compound; symmetry; functional; calculated electronic band gap [eV]; expt.
WS2; P-3m1; rSCAN; 0.00; WS2 (P63/mmc): band gap 1.49 eV (scanning tunnelling spectroscopy)